First-principles data

formula & symmetry & system & expt. & functional & remark & result \\
\hline
Hf3Zr3SiC2N3 & Cm & (010) surface, 10.0 Å film & - & DFT-PBEsol & - & average DOS within approximately ±0.2 eV of the Fermi level 0.372 states/eV per atom \\
disilicon dinitride oxide (110) surface & Cmc21, No. 36 & 18.9 Å film & - & HSE06@PBE & - & calculated smallest valence-to-conduction band gap at the same k-point 5.391 eV \\
monoclinic indium germanate (110) surface & - & 5.3 Å film & - & optB88-vdW & - & conduction band minimum below the vacuum level 6.25 eV \\
Cu-Ni-Zn compound CuNi3Zn4 & I4/mmm, No. 139 & - & - & PET-OMat-S (machine-learned potential) & - & average volume per atom 12.2 Å3/atom \\
NiAs-type CrSb & P63/mmc & (11-20) surface, 8.0 Å film & - & DFT-PBE & - & workfunction 4.58 eV \\
HgZnSeTe & P3m1, No. 156 & substitutional bromine on the tellurium site, 1 in 9 & - & DFT-PBEsol & - & energy of substitution -0.32 eV \\
InGaAlN3 & Cm & (010) surface, 4.9 Å film & - & DFT-PBEsol & - & ionization energy 5.09 eV \\
NaSbTe2 (11-20) surface & P3m1, No. 156 & 10.4 Å film & bulk NaSbTe2 (alloy, Fm-3m): band gap = 0.47 eV & DFT-PBEsol & doubtful: the cells may differ in a second way, such as a distortion that only some of them made, so their differences needn't come from the stated change & calculated bandgap energy 0.63 eV \\
dhcp aluminum & P63/mmc, No. 194 & neutral interstitial aluminum, 48-atom cell, from the pure elements & - & CHGNet 0.3.0 (machine-learned potential) & - & defect formation enthalpy ΔH_f 1.06 eV \\
Pd2Pt2GeSi3 & Pm, No. 6 & - & - & DFT-PBE & doubtful: it includes the strain energy of another functional's geometry & alloy formation enthalpy from the Pm parent compounds Pt4GeSi3 and Pd4GeSi3 -8.761 meV per atom \\
PtSSe & P3m1, No. 156 & - & - & r²SCAN+rVV10 & doubtful & average DOS within approximately ±0.4 eV of the Fermi level 0.147 states/eV per atom \\
Sn2S3Se & P3m1 & under +1% of biaxial strain in the (0001) plane & - & HSEsol & - & calculated maximum bandgap in the neighbourhood of the Fermi energy 1.359 eV; calculated energy gap between occupied and unoccupied states 1.359 eV \\
indium gallium nitride In3GaN4 & R3m, No. 160 & (11-20) facet, 8.6 Å film & - & DFT (r2SCAN) & - & ionization energy 5.35 eV \\
Ag-Cu-Al compound AgCuAl2 & P-6m2, No. 187 & substitutional indium on the silver site, 11.1% In & - & DFT-PBEsol & - & average DOS within approximately ±0.4 eV of the Fermi level 0.322 states/eV per atom \\
9R-zinc sulfide (11-20) surface & R3m, No. 160 & 7.6 Å film & bulk ZnS (phase not stated): band gap = 3.66 eV (300 K) & DFT-PBEsol & - & calculated bandgap energy 2.65 eV \\
molysite (FeCl3) & R-3 & sheet, 2 layers & - & r²SCAN+rVV10 & not the ground state & conduction band minimum below the vacuum level 6.56 eV \\
potassium copper titanium nitride KCuTiN2 & P-4m2, No. 115 & substitutional strontium on the potassium site, 25% Sr & - & DFT-PBEsol & - & cell parameter a 3.565 angstrom; lattice constant c 5.984 angstrom; average bond length at the dopant site (6 nearest neighbors) 2.773 angstrom; volumetric strain based on volume per atom -1.612 % \\
perovskite cesium cadmium fluoride & - & - & - & HSE06+D3(BJ) & - & calculated maximum bandgap in the neighbourhood of the Fermi energy 5.396 eV; calculated energy gap between occupied and unoccupied states 5.396 eV \\
InAlPAs (11-20) surface & R3m, No. 160 & 6.2 Å film & - & hybrid DFT (HSE06) & - & conduction band minimum below the vacuum level 4.57 eV \\
clinopyroxene magnesium metagermanate & - & - & MgGeO3 (Pbca): optical gap = 5.68 eV (polycrystal, 295 K, diffuse reflectance) & PBE0@PBE & - & calculated bandgap energy 5.28 eV \\
InGa3Se2S2 & P3m1, No. 156 & - & - & DFT (LDA) & - & calculated maximum bandgap in the neighbourhood of the Fermi energy 0.723 eV; calculated energy gap between occupied and unoccupied states 0.723 eV \\
tantalum niobium carbide Ta4NbC5 & C2/m, No. 12 & (100) facet, 9.1 Å film & - & DFT-PBE & - & mean NN distance 2.112 angstrom; slab thickness d between the centres of the outermost atoms 7.903 angstrom; closest atom–atom distance 2.037 angstrom \\
niobium phosphide & P-6m2, No. 187 & substitutional chromium on the niobium site, under +1.5% of biaxial strain in the (0001) plane, 25% Cr & - & DFT (LDA) & - & average DOS within approximately ±0.4 eV of the Fermi level 0.434 states/eV per atom \\
4H-tin diselenide & - & 2D sheet, 2 layers & - & r²SCAN+D3(BJ) & - & ionization energy 6.23 eV \\
tantalum molybdenum sulfide TaMoS4 & P-6m2, No. 187 & substitutional arsenic on the sulfur site (next to 3 Ta), 25% As & - & DFT (LDA) & doubtful & average DOS within approximately ±0.4 eV of the Fermi level 0.279 states/eV per atom \\
HfZrSe3Te & P3m1 & Bi substituting for Te, 1 in 4 & - & PET-MAD-S 1.6 (machine-learned potential) & doubtful: it includes the strain energy of another functional's geometry & energy of substitution 1.79 eV \\
orthorhombic barium metaplumbate & - & neutral interstitial lithium atom, 30-atom cell, from the pure elements & - & SevenNet-l3i5 (machine-learned potential) & - & defect formation enthalpy ΔH_f -1.52 eV \\
Mg-Zn-In compound Mg3ZnIn2 & P-62m, No. 189 & neutral interstitial hydrogen atom, 36-atom cell & - & DFT (r2SCAN) & - & average DOS within approximately ±0.4 eV of the Fermi level 0.382 states/eV per atom \\
Ta-W compound TaW2 & - & (10-10)-oriented film, about 8 Å thick ({211} on the underlying cubic axes), with Nb for the outermost W & - & DFT-PBE & - & workfunction 3.53 eV \\
antifluorite sodium telluride (111) surface & - & 8.2 Å film & - & DFT (LDA) & - & ionization energy 4.36 eV \\
WMoRu6 & P-6m2 & - & - & RPBE & - & average DOS within approximately ±0.4 eV of the Fermi level 0.981 states/eV per atom \\
AgSb2AlTe5 & P3m1, No. 156 & substitutional zinc on the aluminum site, 1 in 4 & - & SevenNet-l3i5 (machine-learned potential) & doubtful: it includes the strain energy of another functional's geometry & energy of substitution 0.26 eV \\